First-principles data

calcite-type scandium orthoborate [R3̄c, no. 167]
functional: r²SCAN
incompressibility: 176 GPa
experiment: bulk modulus = 166 GPa (synchrotron powder XRD in a diamond anvil cell at room temperature)

Pd₂NiTe₂ [Ibam, no. 72]
functional: r²SCAN
average volume per atom: 18.7 Å³/atom

LaCr2Si2C [P4/mmm]
functional: r²SCAN
width of the hyperbolic energy window: 0.00 eV
C* (CIE L*C*h): 2
L* value: 74.6
a* value: 0.00
b*: 1
plasma energy (minimum over polarisation directions): 2.09 eV

Zn₄NaSb₃ [P6₃/mmc, no. 194], (0001) face
functional: GGA-PBEsol
surface energy per unit area: 0.34 J m-2

Al₂Ti₅C₃ MAX phase
functional: r²SCAN
lowest principal value of ρe-ph at 300 K from r2SCAN with any correction for spin-orbit interaction: 11.12 μΩ-cm

MnVO4 [Cmcm], temperature: 300
functional: HSE
four-phonon scattering fraction for heat-carrying phonons at 300 K (BTE, HSE06): 6.1 %
cutoff MFP giving half of the total lattice thermal conductivity at 300 K by the BTE with the HSE06 hybrid functional: 24.7 nm

Zr₂N [P4₂/mnm, no. 136]
functional: r²SCAN
lowest principal value of ρe-ph at 300 K from r2SCAN with any correction for spin-orbit interaction: 15.54 μΩ-cm

Au₂Nb₃ [I4/mmm, no. 139]
functional: r²SCAN
net magnetic moment μ: 0.00 μB/atom